DFT results

Calculations on CuSn2O3 in P4mm, no. 99 (uniaxial strain ε = -1.5% along [110]) with r²SCAN+D3(BJ) yield a N(E) within ~0.4 eV of EF of 0.230 states/eV per atom, an elastic strain energy of 2.326 meV per atom and a σ (uniaxial, tension positive) of -2.950 GPa. Measurements on unstrained Mn5Ge3 (hexagonal D8_8 Mn5Si3-type, P63/mcm) find an ordered moment of 2.6 μB (for Mn, magnetometry). Calculations on hexagonal Mn5Ge3 in P63/mcm (+2.4% biaxial strain in the (0001) plane, other dimensions held) with r2SCAN yield a N(E) within ~0.4 eV of EF of 0.427 states/eV per atom, a spin polarization ratio near the Fermi energy of -21.75 % and a highest spin magnetic moment among all atomic sites of 3.458 μ_B. Calculations on IrRhCoCu in P3m1, no. 156 (spin-parallel state) with PBEsol yield a N(E) within ~0.4 eV of EF of 1.064 states/eV per atom, a spin polarization ratio near the Fermi energy of 3.90 % and a highest spin magnetic moment among all atomic sites of 1.766 μ_B. Calculations on MnIrZn4 in C2/m, no. 12 (uniaxial strain ε = +1% along [100]) with r2SCAN yield a N(E) within ~0.4 eV of EF of 0.227 states/eV per atom, a highest spin magnetic moment among all atomic sites of 4.005 μ_B, an elastic strain energy of 0.751 meV per atom and a σ (uniaxial, tension positive) of 1.766 GPa. Calculations on γ-Cu9In4 with PBEsol yield a N(E) within ~0.4 eV of EF of 0.192 states/eV per atom. Calculations on Rh2ZnPdBi8 in I4/mmm, no. 139 with OFR2 yield a N(E) within ~0.4 eV of EF of 0.360 states/eV per atom. With r²SCAN+rVV10, we obtain for MgMnCoPt in P-42m, no. 111 ((100) plane strained biaxially by +2%, remaining dimensions unchanged) a N(E) within ~0.4 eV of EF of 0.649 states/eV per atom, a spin polarization ratio near the Fermi energy of -41.83 % and a highest spin magnetic moment among all atomic sites of 3.816 μ_B. With r2SCAN, we obtain for Rh2Al3In3 in Pmc21, no. 26 (under 2 GPa) a N(E) within ~0.4 eV of EF of 0.333 states/eV per atom.